Net moment: calculated and measured

GdFeO3 (Pnma). Measurements give 0.0098 μB (saturation moment per atom, orthoferrite, in a saturating field, weak ferromagnetic moment of canted antiferromagnet). Calculations give 0 μB/atom with GGA-PBE, 0 μB/atom with PBE+U, 0 μB/atom with r²SCAN, 0 μB/atom with r²SCAN+U and 0.2 μB/atom with LDA.

fct FePt. Measurements give 1.7 μB/atom. Calculations give 1.684 μB/atom with RPBE, 1.643 μB/atom with vdW-DF-C09, 1.779 μB/atom with r²SCAN, 1.824 μB/atom with HSE, 1.554 μB/atom with LDA, 1.636 μB/atom with GGA-PBE, 1.607 μB/atom with BLYP and 1.82 μB/atom with HSE06+D3.

YCo3 (R-3m). In the lab it is 0.45 μB/atom (by vibrating-sample magnetometry, on a powder). Calculations give 0.971 μB/atom with SCAN, 0.887 μB/atom with GGA-PBE, 0.501 μB/atom with LDA, 0.82 μB/atom with GGA-PBEsol, 0.809 μB/atom with vdW-DF-cx, 0.866 μB/atom with WC and 1.008 μB/atom with r²SCAN.

LaCo13 (Fm-3c). Measurements give 1.45 μB (saturation moment per atom, NaZn13 type) and 1.47 μB (saturation moment per atom, NaZn13 type). Calculations give 1.602 μB/atom with r²SCAN.

perovskite YTiO3 (Pnma). In the lab it is 0.168 μB (saturation moment per atom, orthorhombic GdFeO3-type perovskite, single crystal, 5 K, SQUID magnetometry). Calculations give 0.2 μB/atom with GGA-PBE, 0.198 μB/atom with GGA-PBEsol, 0.2 μB/atom with r²SCAN, 0.2 μB/atom with r²SCAN+U+rVV10, 0.2 μB/atom with HSE, 0.2 μB/atom with PBE0, 0.2 μB/atom with rev-vdW-DF2 and 0.2 μB/atom with revTPSS.

EuCuAs (P63/mmc). In the lab it is 2.347 μB (saturation moment per atom, hexagonal BeZrSi-type, single crystal, in a saturating field, 2 K, magnetometry). Calculations give 2.333 μB/atom with r²SCAN+rVV10 and 2.333 μB/atom with r²SCAN.

URhGe2 (Immm). In the lab it is 0.192 μB (saturation moment per atom, single crystal, 2 K, SQUID magnetometry). Calculations give 0 μB/atom with r²SCAN.

DyAgCu4 (F-43m). Measurements give 1.47 μB (saturation moment per atom, AuBe5 type, polycrystal, 4.2 K, extrapolated to infinite field, Faraday magnetization). Calculations give 0.791 μB/atom with PBEsol+SOC, 0.794 μB/atom with OFR2, 0.822 μB/atom with r²SCAN, 0.81 μB/atom with GGA-PBEsol and 0.862 μB/atom with PBEsol+U.

D019 Fe3Ge. Experiment gives 1.5 μB (saturation moment per atom, hexagonal). Calculations give 1.425 μB/atom with LDA, 1.549 μB/atom with GGA-PBEsol, 1.651 μB/atom with MS-PBEl, 1.618 μB/atom with revTPSS, 1.637 μB/atom with r²SCAN-L, 1.91 μB/atom with r²SCAN, 2.015 μB/atom with HSE and 1.603 μB/atom with GGA-PBE.

CeAgSb2 (P4/nmm). Experiment gives 0.1 μB (saturation moment per atom, tetragonal ZrCuSi2 type, single crystal, 2 K, SQUID magnetometry) and 0.1175 μB (saturation moment per atom, tetragonal, single crystal, 2 K, magnetisation). Calculations give 0.131 μB/atom with GGA-PBEsol, 0.182 μB/atom with r²SCAN, 0.133 μB/atom with LDA, 0 μB/atom with GGA-PBE and 0 μB/atom with r²SCAN+rVV10.

Eu2MgSi2O7 (P-421m). Experiment gives 1.1 μB (saturation moment per atom, powder, M(H) up to 9 T at 1.8 K). Calculations give 1.167 μB/atom with r²SCAN and 1.167 μB/atom with PBE+U.

Fe2N (Pbcn). Experiment gives 0.033 μB (saturation moment per atom, ζ). Calculations give 0 μB/atom with r²SCAN, 0.993 μB/atom with GGA-PBE, 1.271 μB/atom with SCAN and 0.91 μB/atom with GGA-PBEsol.